First-principles data

- CoSI in C2/m, sheet, 1 layer: DFT-PBEsol calculated Eg^dir 0.524 eV
- (100) ordered Ga0.2Al0.8As0.4Sb0.6 surface in I-4m2, 8.4 Å thick: DFT-HSE06 calculated Eg^dir 1.495 eV
- (010) ordered Ga0.75Al0.25N surface in Cm, 6.3 Å thick: PBE0@PBE calculated Eg^dir 4.020 eV; vs experiment: Ga0.75Al0.25N (alloy, P63mc): band gap 3.95 eV (film, 106 nm, 300 K, spectroscopic ellipsometry)
- SnTaNbO6 in Cm, (010) surface, 5.8 Å film: DFT-HSE06 calculated Eg^dir 3.978 eV